Simulation summary

formula, space group, case, experiment, theory, remark, result
hP12-WB2, "P63/mmc, no. 194", "-2.4% (10-10) biaxial strain, out-of-plane dimension fixed", "unstrained WB2 (P63/mmc): band gap = 0 eV (metallic, no gap)", LDA, -, computed electronic band gap 0.00 eV
NaY2FeO6, "R-3, no. 148", uniaxial strain ε = +1.5% along [0001], -, r²SCAN, -, computed electronic band gap 1.33 eV
WMoGe2Si2, "P4mm, no. 99", -, -, PET-MAD-S 1.6 (machine-learned potential), -, arithmetic mean of the Voigt and Reuss shear moduli 156.1 GPa; E_Hill 364.5 GPa; elastic tensor component C11 346.2 GPa; elastic tensor component C12 103.8 GPa; elastic tensor component C13 83.80 GPa; elastic tensor component C33 411.4 GPa
C14 TiMn2, -, -, "formation enthalpy = -86.75 kJ/mol (298 K, drop calorimetry)", r²SCAN, doubtful: it includes the strain energy of another functional's geometry, formation energy from the elements 0.02 eV per atom
TiCoGe, "P-62m, no. 189", -1.2% biaxial strain parallel to (11-20), "unstrained TiCoGe (Fe2P type, hexagonal, P-62m): a = 6.222, c = 3.727 Å (X-ray diffraction)", GGA-PBE, -, lattice constant a 6.135 Å; cell parameter along the c axis 3.712 Å; ρ 7.304 g cm⁻³; average nearest-neighbor distance ⟨d_NN⟩ 2.453 Å; distance from cobalt to the closest atom in its first coordination shell 2.371 Å; longest Co–neighbour distance in the first coordination sphere 2.997 Å
GaB2N2As, P3m1, -, -, LDA, -, ρ 5.309 g cm⁻³; average nearest-neighbor distance ⟨d_NN⟩ 1.651 Å; lattice constant a 3.057 Å; cell parameter along the c axis 7.509 Å; average As-site bond length (3 nearest neighbors) 1.954 Å
LaScB2O6, R-3, +0.75% uniaxial strain along [11-20], -, SCAN, -, "E(ε) − E(0) 0.298 meV atom⁻¹; uniaxial stress (+ tensile, − compressive) 1.230 GPa"
Ti3SnO8, "R-3, no. 148", -, -, PW91, doubtful: it includes the strain energy of another functional's geometry, formation energy from the elements -2.59 eV per atom
ZrSi, "Cmmm, no. 65", "input geometry: Pmm2, No. 25", ZrSi (Cmcm): volume = 17.49 Å³/atom (diffraction), GGA-PBEsol, -, volume 17.5 A^3/atom
CoCr2O4, Fd-3m, -, -, GGA-PBE, "doubtful: a missing or small moment may come from starting with too little spin, or none", D(E) averaged from about 0.4 eV below to about 0.4 eV above E_F 1.144 states/eV per atom
ordered Sn0.5Ge0.25Si0.25, "R3m, no. 160", -, -, GGA-PBEsol, -, formation energy from the elements 0.17 eV per atom
CdCoSeTe, Cm, on the lattice of CdMnSeTe, -, GGA-PBEsol, -, average nearest-neighbor distance ⟨d_NN⟩ 2.508 Å; average Co-site bond length (4 nearest neighbors) 2.556 Å
HfSiO4, F-43m, -, HfSiO4 (I41/amd): highest zone-centre phonon = 1018 cm⁻¹ (Raman spectroscopy), GGA-PBEsol, without LO-TO splitting, top zone-centre optical mode 1071 cm⁻¹
Hf2TiN3, P-3m1, -, -, GGA-PBE, -, D(E) averaged from about 0.2 eV below to about 0.2 eV above E_F 0.349 states/eV per atom
LuScO3, "C2/m, no. 12", -, -, GGA-PBE, doubtful, electron band mass 1.87 m0
ScGa3Al4N8, Pm, -, -, PET-MAD-S 1.6 (machine-learned potential), -, volume 11.3 A^3/atom
β-quartz GeO2, -, -, "GeO2 (amorphous): optical gap = 5.6 eV (absorption edge, fused glass)", SCAN, -, computed electronic band gap 3.57 eV
Hf3Ti2Ga3, P63/mcm, -0.8% biaxial strain in the (0001) plane, -, GGA-PBEsol, -, lattice constant a 7.721 Å; cell parameter along the c axis 5.412 Å; ρ 9.989 g cm⁻³; average nearest-neighbor distance ⟨d_NN⟩ 2.702 Å; distance from hafnium to the closest atom in its first coordination shell 2.701 Å; longest Hf–neighbour distance in the first coordination sphere 3.286 Å
polar orthorhombic ZrO2, -, -, "ZrO2 (monoclinic, P21/c): smallest direct gap = 5.3 eV (electron energy loss spectroscopy)", HSE, -, computed minimum direct band gap 5.718 eV
K2Te3, Pnma, -, -, PBE0, "doubtful: the k-points may have missed a band edge, or a crossing of bands", computed electronic band gap 2.09 eV
gaspéite (NiCO3), -, +1% biaxial strain parallel to (0001), -, GGA-PBEsol, -, computed minimum direct band gap 1.486 eV
Al3As2Sb, "I-4m2, no. 119", +2% biaxial strain parallel to (001), -, GGA-PBE, -, lattice constant a 4.255 Å; cell parameter along the c axis 17.30 Å; ρ 3.736 g cm⁻³; average nearest-neighbor distance ⟨d_NN⟩ 2.549 Å; distance from antimony to the closest atom in its first coordination shell 2.660 Å; longest Sb–neighbour distance in the first coordination sphere 2.660 Å
ordered Cd0.5Zn0.5S, "P63mc, no. 186", +2% biaxial strain parallel to (10-10), -, GGA-PBEsol, -, electron band mass 0.13 m0
Cd4Pb2S5Te, "P3m1, no. 156", -, -, HSE03, -, computed electronic band gap 1.37 eV